Calculated properties

Q: What does LDA give for BaSrZr2O6 in #38 (-0.5% biaxial strain parallel to (001))?
A: The volume per atom is 14.0 A^3/atom.

Q: What does MACE-MPA-0 (machine-learned potential) give for NaLi3S2 in Fd-3m?
A: The volume per atom is 17.4 A^3/atom.

Task: estimate the rev-vdW-DF2 result for BaAl2ZrO6 in #11 (6 GPa).
Answer: volume per atom 13.3 A^3/atom

Q: What does MACE-MPA-0 (machine-learned potential) give for InGaPAs in #160 (-0.75% biaxial strain parallel to (0001))?
A: The volume per atom is 25.0 A^3/atom.

Q: What does r²SCAN give for ordered Sc0.75Al0.25N in #12 (-0.8% biaxial strain parallel to (001))?
A: The volume per atom is 10.5 A^3/atom.

Experiment gives Al (Fm-3m) a volume of 16.41 Å³/atom (diffraction).
Task: estimate the PET-OMat-S (machine-learned potential) result for aluminum.
Answer: volume per atom 16.4 A^3/atom

Q: What does rVV10 give for GeBi2Ga2Te7 in #164?
A: The volume per atom is 31.7 A^3/atom.

Task: estimate the GGA-PBEsol result for InGaAl2O6 in R3 (-3.6% biaxial strain in the (10-10) plane).
Answer: volume per atom 9.4 A^3/atom

Task: estimate the PET-OMat-S (machine-learned potential) result for ordered Ge1.5Si1.5P4 in #6.
Answer: volume per atom 21.9 A^3/atom

When unstrained BN (F-43m) is measured, the volume is 5.91 Å³/atom (diffraction).
Q: What does LDA give for boron nitride in #187 (ε_[11-20] = -1%, uniaxial)?
A: The volume per atom is 8.3 A^3/atom.

Task: estimate the r²SCAN result for ScGa2In3N6 in #12 (ε_[001] = +1%, uniaxial).
Answer: volume per atom 11.5 A^3/atom

Task: estimate the rSCAN result for Cu2InScO4 in #164.
Answer: volume per atom 13.2 A^3/atom

Q: What does GFN1-xTB (tight binding) give for AlB3As4 in #44 (4.5 GPa)?
A: The volume per atom is 14.5 A^3/atom.

Measurements on As2S3 (P21/c) find a volume of 23.14 Å³/atom (diffraction).
Task: estimate the PBE+D3(BJ) result for arsenic trisulfide in #12.
Answer: volume per atom 20.5 A^3/atom

Q: What does GGA-PBE give for FeRhAl2 in #225?
A: The volume per atom is 12.8 A^3/atom.

Q: What does PET-MAD-S 1.6 (machine-learned potential) give for ZrNbC2 in #166?
A: The volume per atom is 12.0 A^3/atom.